r2SCAN+rVV10 predicts that rhombohedral Ba-Ni-Cu compound BaNiCu2 in R-3m has a density of states within about 0.2 eV of the Fermi energy of 0.552 states/eV per atom and an avg. Fermi velocity v_F of 4.686 10⁵ m/s. r2SCAN+rVV10 predicts that tetragonal Ir-Co-Al compound IrCo4Al5 in P4/mmm has a density of states within about 0.2 eV of the Fermi energy of 0.399 states/eV per atom. DFT (PBEsol) predicts that orthorhombic Y-In compound Y3In5 in Cmmm has a density of states within about 0.2 eV of the Fermi energy of 0.509 states/eV per atom, a shear modulus (VRH average) of 34.41 GPa, a Hill-averaged Young's modulus of 87.38 GPa, a Poisson's ratio (Voigt–Reuss–Hill average) of 0.270, an aggregate compressional wave velocity V_P of 3.932 km/s and a transverse sound velocity v_t of the polycrystalline aggregate of 2.208 km/s. hybrid DFT (HSE06) predicts that BaSn2 in P6/mmm has a density of states within about 0.2 eV of the Fermi energy of 0.504 states/eV per atom, an elastic stiffness c11 of 39.33 GPa, an elastic stiffness c12 of 59.23 GPa, an elastic stiffness c13 of 12.63 GPa, an elastic stiffness c33 of 40.43 GPa and an elastic stiffness c44 of 20.20 GPa. DFT (PBEsol) predicts that tetragonal Ta-Cr compound TaCr8 in I4/mmm has a density of states within about 0.2 eV of the Fermi energy of 0.620 states/eV per atom. DFT (PBEsol) gives orthorhombic Rh-Pd compound RhPd3 in Pmmn (on the lattice of RhNi3) a density of states within about 0.2 eV of the Fermi energy of 1.689 states/eV per atom, a shear modulus (VRH average) of 148.1 GPa, a Hill-averaged Young's modulus of 413.5 GPa, a Poisson's ratio (Voigt–Reuss–Hill average) of 0.396, an aggregate compressional wave velocity V_P of 7.467 km/s and a transverse sound velocity v_t of the polycrystalline aggregate of 3.093 km/s. hybrid DFT (HSE06) predicts that hexagonal Hf-Ta-Al compound HfTaAl in P6_3/mmc (on the lattice of TiTaAl) has a density of states within about 0.2 eV of the Fermi energy of 0.215 states/eV per atom. MS-B86bl predicts that monoclinic AsSb5 in Cm (-2.4% biaxial strain in the (001) plane) has a density of states within about 0.2 eV of the Fermi energy of 0.132 states/eV per atom. DFT (LDA) gives CuRuI6 in C2/m a density of states within about 0.2 eV of the Fermi energy of 1.108 states/eV per atom. DFT (PBEsol) gives rhombohedral Pt4GeTe5 in R-3m (+2.4% biaxial strain in the (11-20) plane, other dimensions held) a density of states within about 0.2 eV of the Fermi energy of 0.499 states/eV per atom, a strain-induced change in total energy of 17.76 meV per atom and an average in-plane stress (tensile positive) of 5.105 GPa. r2SCAN+D3(BJ) gives rhombohedral HfZrTaS6 (hafnium zirconium tantalum sulfide) in R3 a density of states within about 0.2 eV of the Fermi energy of 0.393 states/eV per atom. DFT (r2SCAN) predicts that tetragonal Ti2WGe2 (titanium tungsten germanide) in P4/mbm has a density of states within about 0.2 eV of the Fermi energy of 0.350 states/eV per atom. MS-B86bl gives tetragonal Tl4Bi3Sb (thallium bismuth antimonide) in I4/mmm a density of states within about 0.2 eV of the Fermi energy of 0.463 states/eV per atom. DFT (r2SCAN) gives rhombohedral Mg2Be2ZnTe5 (magnesium beryllium zinc telluride) in R3m (at 0.5 GPa) a density of states within about 0.2 eV of the Fermi energy of 0.209 states/eV per atom. DFT (LDA) gives tetragonal Cr-Pt-Bi compound CrPt6Bi in P4/mmm a density of states within about 0.2 eV of the Fermi energy of 1.138 states/eV per atom, a spin polarization ratio near the Fermi energy of 55.61 % and a maximum spin magnetic moment on a single atom of 2.759 μ_B. MS-PBEl gives monoclinic HfSnSe2Te2 in Cm (on the lattice of HfTiSe2Te2) a density of states within about 0.2 eV of the Fermi energy of 0.221 states/eV per atom. hybrid DFT (HSE06) gives tetragonal Ti-Mo-Ru-Co compound Ti3MoRu3Co in P4mm (+3% biaxial strain in the (100) plane, other dimensions held) a density of states within about 0.2 eV of the Fermi energy of 0.273 states/eV per atom, a spin polarization ratio near the Fermi energy of 8.20 % and a maximum spin magnetic moment on a single atom of 2.038 μ_B. rSCAN gives rhombohedral Sr-Mg-Pt-Sn compound SrMgPt4Sn2 in R-3m a density of states within about 0.2 eV of the Fermi energy of 0.329 states/eV per atom. DFT (PBEsol) gives Y4NO3 in Pm-3m a density of states within about 0.2 eV of the Fermi energy of 0.295 states/eV per atom, a shear modulus (VRH average) of 107.2 GPa, a Hill-averaged Young's modulus of 265.6 GPa, an elastic stiffness c11 of 366.9 GPa, an elastic stiffness c12 of 70.43 GPa and an elastic stiffness c44 of 86.17 GPa. vdW-DF-cx gives tetragonal Ba2CoAuN (barium cobalt gold nitride) in P4/mmm a density of states within about 0.2 eV of the Fermi energy of 0.475 states/eV per atom. r2SCAN+rVV10 gives monoclinic HgMnH6 (mercury manganese hydride) in C2/m a density of states within about 0.2 eV of the Fermi energy of 0.077 states/eV per atom, a spin polarization ratio near the Fermi energy of 3.09 % and a maximum spin magnetic moment on a single atom of 3.140 μ_B. DFT (LDA) gives TaMn2AlB4 in Pmmm a density of states within about 0.2 eV of the Fermi energy of 0.563 states/eV per atom, a spin polarization ratio near the Fermi energy of 37.09 % and a maximum spin magnetic moment on a single atom of 0.812 μ_B. DFT (LDA) gives ZrSi2-type HfGe2 a density of states within about 0.2 eV of the Fermi energy of 0.280 states/eV per atom. DFT (r2SCAN) gives hexagonal Y-Al-Ga compound YAl2Ga6 in P6/mmm (remark: doubtful: the k-mesh, or the interpolation on it, may be too coarse) a density of states within about 0.2 eV of the Fermi energy of 0.320 states/eV per atom. hybrid DFT (HSE06) predicts that tetragonal Co2B (cobalt boride) in I4/mcm has a density of states within about 0.2 eV of the Fermi energy of 0.202 states/eV per atom, a spin polarization ratio near the Fermi energy of -23.42 % and a maximum spin magnetic moment on a single atom of 1.659 μ_B. Experiment gives it an ordered moment of 0.8 μB (tetragonal CuAl2-type, for Co). DFT (LDA) predicts that rhombohedral Ba-Hg-Zn compound BaHgZn2 in R3m (on the lattice of BaMgZn2) has a density of states within about 0.2 eV of the Fermi energy of 0.775 states/eV per atom and an avg. Fermi velocity v_F of 4.603 10⁵ m/s. MS-PBEl gives rhombohedral Mg-Ta-Pt-Zn compound MgTa2Pt4Zn in R-3m a density of states within about 0.2 eV of the Fermi energy of 0.624 states/eV per atom. DFT (PBEsol) gives hexagonal Nb3Co3Ge2Si in P-62m (on the lattice of Nb3Ru3Ge2Si) a density of states within about 0.2 eV of the Fermi energy of 0.919 states/eV per atom, a spin polarization ratio near the Fermi energy of -1.49 % and a maximum spin magnetic moment on a single atom of 0.607 μ_B. optPBE-vdW predicts that tetragonal EuCu4P3 (europium copper phosphide) in P4/mmm has a density of states within about 0.2 eV of the Fermi energy of 0.442 states/eV per atom, a spin polarization ratio near the Fermi energy of 40.74 % and a maximum spin magnetic moment on a single atom of 6.492 μ_B. DFT (r2SCAN) predicts that ZrMo2CrN4 in P3m1 has a density of states within about 0.2 eV of the Fermi energy of 0.323 states/eV per atom, a spin polarization ratio near the Fermi energy of 5.06 % and a maximum spin magnetic moment on a single atom of 2.681 μ_B. DFT (PBEsol) gives rhombohedral Hf3Mo2C2N3 in R3m (at 5 GPa) a density of states within about 0.2 eV of the Fermi energy of 0.453 states/eV per atom. rev-vdW-DF2 predicts that trigonal WV2S2Se4 in P3m1 (+3% shear strain between [11-20] and [1-100]) has a density of states within about 0.2 eV of the Fermi energy of 0.321 states/eV per atom, a spin polarization ratio near the Fermi energy of -5.92 %, a maximum spin magnetic moment on a single atom of 0.804 μ_B, a strain-induced change in total energy of 3.276 meV per atom and a shearing stress of 1.754 GPa.